Computed values

1. YCuZnP2 (No. 156): r2SCAN meta-GGA (remark: without LO-TO splitting) highest-frequency Γ mode without LO–TO splitting 340 cm^-1
2. Ba2SbCl (R-3m): r2SCAN+rVV10 (remark: without LO-TO splitting) highest-frequency Γ mode without LO–TO splitting 126 cm^-1
3. Tl2HgSnTe4 (I-42m): r2SCAN+rVV10 (remark: without LO-TO splitting) highest-frequency Γ mode without LO–TO splitting 186 cm^-1
4. Rb2SiF6 (No. 164): DFT (PBEsol) (remark: without LO-TO splitting) highest-frequency Γ mode without LO–TO splitting 697 cm^-1 [lab value: Rb2SiF6 (Fm-3m): highest zone-centre phonon = 732 cm⁻¹ (powder, infrared absorption in Nujol mull)]
5. trigonal K2GeF6: r2SCAN meta-GGA (remark: without LO-TO splitting) highest-frequency Γ mode without LO–TO splitting 611 cm^-1 [lab value: highest zone-centre phonon = 630 cm⁻¹ (powder, Raman)]
6. Tl3GaF6 (Fm-3m): r2SCAN meta-GGA (remark: without LO-TO splitting) highest-frequency Γ mode without LO–TO splitting 547 cm^-1
7. K2NiF6 (No. 225): r2SCAN+rVV10 (remark: without LO-TO splitting) highest-frequency Γ mode without LO–TO splitting 659 cm^-1 [lab value: highest zone-centre phonon = 658 cm⁻¹ (nu3 Ni-F stretch)]
8. K2ZrF6 (No. 15): r2SCAN+rVV10 (remark: without LO-TO splitting) highest-frequency Γ mode without LO–TO splitting 544 cm^-1
9. Li2PbO3 (No. 15): HSE06 hybrid DFT (remark: without LO-TO splitting) highest-frequency Γ mode without LO–TO splitting 654 cm^-1
10. Cd3BeTe4 (No. 215): r2SCAN+rVV10 (remark: without LO-TO splitting) highest-frequency Γ mode without LO–TO splitting 394 cm^-1